Simulation summary

formula, space group, system, functional, remark, result, expt.
AgCuS, Cmcm, -, DFT (r2SCAN), -, calculated smallest direct gap 0.471 eV, "AgCuS (room-temperature orthorhombic (beta), Cmc21): band gap = 0.9 eV (optical diffuse reflectance)"
Sc2MgGeO6, P21/c, P = 10 GPa, DFT (r2SCAN), -, lattice constant a 4.939 Å; lattice constant b 5.280 Å; lattice constant c 8.769 Å; density 4.947 g/cm³; mean distance to the nearest neighbour 1.914 Å; shortest distance from O to its first shell of neighbours 1.848 Å, -
AuAgS, Cmcm, -, DFT-PBEsol, doubtful: the gap is so narrow that the bands may be inverted, electron effective mass 0.08 m_e, -
β-Si3N4, P63/m, "(10-10) biaxial strain, ε = +1%", GFN1-xTB (tight binding), -, "hole mass (harmonic mean over directions) 1.671 m_e; energy relative to the unstrained cell 2.412 meV/atom; mean in-plane stress, positive in tension 3.383 GPa", -
LaSrRbTeO6, F-43m, P = 3 GPa, PET-OMat-S (machine-learned potential), -, volume 16 Å³/atom, -
SnSi3O8, Fmm2, -, rigid-ion Morse (force field), -, volume 20 Å³/atom, -
anatase TiO2, -, strained +4.5% in shear between [100] and [001], DFT-PBEsol, without LO-TO splitting, highest zone-center phonon 626 cm-1, "unstrained TiO2 (anatase, I41/amd): highest zone-centre phonon = 639 cm⁻¹ (powder, Raman)"
TaBiBa2O6, P4/mmm, P = 5 GPa, DFT (r2SCAN), -, volume 15 Å³/atom, -
Y2InSc2N5, R-3m, -, DFT-PBE, -, hole mass (harmonic mean over directions) 0.419 m_e, -
Ga2Au2SeTe3, Fmm2, -, PET-MAD-S 1.6 (machine-learned potential), doubtful: it relaxed to a cell whose proportions differ from the given one's by over 8%; without LO-TO splitting, highest zone-center phonon 262 cm-1, -
WNbSSe3, P3m1, "(0001) biaxial strain, ε = -3%", r²SCAN+rVV10, -, density of states within about 0.2 eV of the Fermi level 0.491 states/eV per atom, -
Mo, Im-3m, -, EAM (force field), -, bulk modulus 261 GPa, "bulk modulus = 261.2 GPa (bcc, polycrystal, 298 K)"